LiB22N22 (No. 2); r²SCAN+rVV10; average volume per atom: 9 Å³ per atom
intermetallic NaAuIn3Pb (No. 63); r2SCAN; average volume per atom: 26 Å³ per atom
Mg14InPb (P4/mmm); r2SCAN; average volume per atom: 23 Å³ per atom
radium lutetium selenide (RaLu2Se4) (No. 62); r2SCAN; average volume per atom: 29 Å³ per atom
zinc iron titanium oxide (Zn11Fe6Ti6O32) (No. 12); r²SCAN+U; average volume per atom: 11 Å³ per atom
silver indium oxide (AgIn2O4) (No. 227); r2SCAN; average volume per atom: 14 Å³ per atom
wurtzite magnesium sulphide; r²SCAN+rVV10; average volume per atom: 22 Å³ per atom; vs expt.: MgS (Fm-3m): volume = 17.61 Å³/atom (diffraction)
PtGe2O6 (Pbcn); r2SCAN; average volume per atom: 10 Å³ per atom
Cs2AgVTeS3 (No. 9); r²SCAN+rVV10; average volume per atom: 32 Å³ per atom
intermetallic MnGa2 (No. 2); r2SCAN; average volume per atom: 15 Å³ per atom
manganese palladium platinum sulfide (MnPd14PtS16) (No. 5); r2SCAN; average volume per atom: 18 Å³ per atom
KIr4GaAl2Ge (P4/nmm); r²SCAN+rVV10; average volume per atom: 17 Å³ per atom
intermetallic HfCd (No. 129); r2SCAN; average volume per atom: 21 Å³ per atom
SnP4O11 (No. 12); r²SCAN+rVV10; average volume per atom: 14 Å³ per atom
BaSrSi4 (Pnma); r²SCAN+rVV10; average volume per atom: 27 Å³ per atom
rock-salt gallium(III) nitride; r2SCAN; average volume per atom: 9 Å³ per atom; vs expt.: GaN (P63mc): volume = 11.52 Å³/atom (diffraction)